Calculated properties

## rhombohedral BaSrPCl [R3m]
PET-MAD-S 1.6 (machine-learned potential) results
formation energy: -1.98 eV/atom

## hexagonal vanadium niobium nitride (VNb5N6) [P-62m]
r2SCAN results
density: 8.033 g/cm³
mean distance to the nearest neighbour: 2.169 Å
lattice constant a: 5.093 Å
lattice constant c: 5.516 Å
mean distance from the V site to its 6 nearest neighbours: 2.154 Å

## monoclinic cadmium mercury zinc selenide (Cd2Hg2ZnSe5) [Cm], (001) in-plane biaxial strain of -0.75%
r2SCAN results
lattice constant a: 14.08 Å
lattice constant b: 4.240 Å
lattice constant c: 10.52 Å
density: 6.537 g/cm³
mean distance to the nearest neighbour: 2.575 Å
shortest distance from Cd to its first shell of neighbours: 2.641 Å

## beta′-TiCu4
TM results
density of states within about 0.2 eV of the Fermi level: 0.509 states/eV per atom

## MgRhNiIn [F-43m]
RPA@r2SCAN results
formation energy: -0.38 eV/atom

## Na2AuCuSe2 [C2/m]
PBEsol results
remark: doubtful: two programs disagree under PBEsol
mean electronic relative permittivity: 8.458
long-wavelength refractive index (mean over directions): 2.908

## cubic Ca-Zn-Al compound CaZnAl4 [F-43m]
AM05 results
volume: 19.3 Å³/atom

## tetragonal calcium palladium aluminum silicide (CaPdAlSi2) [I-4m2], (100) in-plane biaxial strain of +3.6%
HSE06 results
volume: 18.4 Å³/atom

## cubic Rb2PoCl6 [Fm-3m]
r2SCAN+SOC results
formation energy: -1.51 eV/atom

## orthorhombic Nb-Pd compound Nb2Pd [Fmmm], (100) in-plane biaxial strain of +0.5%
HSE06 results
remark: doubtful: differences from other cells or methods may come from unequal k-meshes, smearings or other settings; without LO-TO splitting
highest zone-center phonon frequency: 231 cm-1

## tetragonal magnesium cadmium zinc telluride (Mg2CdZnTe4) [P-4m2]
r2SCAN results
volume: 32.8 Å³/atom

## monoclinic Ag2Al2Se3Te [C2], -3% biaxial strain parallel to (001), zero out-of-plane strain
r2SCAN results
energy relative to the unstrained cell: 18.02 meV/atom
mean in-plane stress, positive in tension: -3.855 GPa

## trigonal tantalum niobium titanium carbide (Ta3NbTi2C6) [P3m1]
LDA results
volume: 10.5 Å³/atom

## hexagonal calcium copper phosphide (CaCuP) [P63/mmc]
PBEsol results
lowest optical phonon at the zone centre (negative if imaginary): 102.5 cm⁻¹

## rhombohedral Cd2Zn3SSe4 [R3m]
HSE06 results
remark: without LO-TO splitting
highest zone-center phonon frequency: 315 cm-1

## hexagonal Ti4AgC2Sb [P-6m2]
PET-OMat-S (machine-learned potential) results
remark: without LO-TO splitting
highest zone-center phonon frequency: 605 cm-1

## tetragonal lithium zinc phosphide (LiZnP) [P4/nmm]
mBJ results
mean electron effective mass: 0.58 m_e

## orthorhombic Ta-Nb-V-Mn compound Ta2NbV3Mn6 [Cmmm], (010) in-plane biaxial strain of +1%
PBEsol results
remark: without LO-TO splitting
highest zone-center phonon frequency: 340 cm-1

## tetragonal LaLuCu2O2Se2 [P4mm], in the unit cell of LaLuCu2O2Te2
r2SCAN+D3(BJ)-ATM results
computed band gap: 1.00 eV

## tetragonal K2Li2STe [P4mm]
HSE06 results
computed band gap: 3.33 eV

## tetragonal Ca4AsS2Cl [I4/mmm]
r2SCAN+D3(BJ) results
formation energy: -2.25 eV/atom

## cubic ThO2, uniaxially strained by -0.75% along [111]
MS0 results
volume: 14.4 Å³/atom
expt.: unstrained ThO2 (Fm-3m): volume 14.57 Å³/atom (diffraction)

## hexagonal Zn2SbTe [P-6m2]
MACE-MPA-0 (machine-learned potential) results
bulk modulus: 46 GPa

## trigonal LiLaSTe [P3m1]
PBEsol results
formation energy: -1.61 eV/atom

## hexagonal sodium lutetium oxide (NaLuO2) [P63/mmc], uniaxially strained by -1% along [1-100]
r2SCAN results
static dielectric constant: 13.5

## hexagonal La2GaSi2Ge [P-6m2]
r2SCAN results
formation energy: -0.73 eV/atom

## tetragonal KAg2PS4 [I-42m]
PBEsol+D3(BJ) results
volume: 20.7 Å³/atom
expt.: volume 22.56 Å³/atom (diffraction)

## trigonal zinc cadmium selenide (ZnCd2Se3) [P3m1]
PET-OMat-S+D3(BJ) (machine-learned potential) results
formation energy: -0.56 eV/atom

## rhombohedral CdInPS [R3m]
r2SCAN results
computed smallest direct gap: 1.146 eV

## Zr2VB4 [Immm], on the lattice of Ta2VB4
r2SCAN results
remark: without LO-TO splitting
highest zone-center phonon frequency: 1041 cm-1

## TiWVC3 [P3m1]
N12 results
volume: 9.4 Å³/atom

## monoclinic vanadium tin platinum selenide (VSnPtSe6) [Cm]
PBEsol+DMFT results
largest lasting moment of a d shell in the paramagnet: 1.488 μB
largest instantaneous moment of a d shell: 2.163 μB
mass enhancement of the quasiparticles: 2.349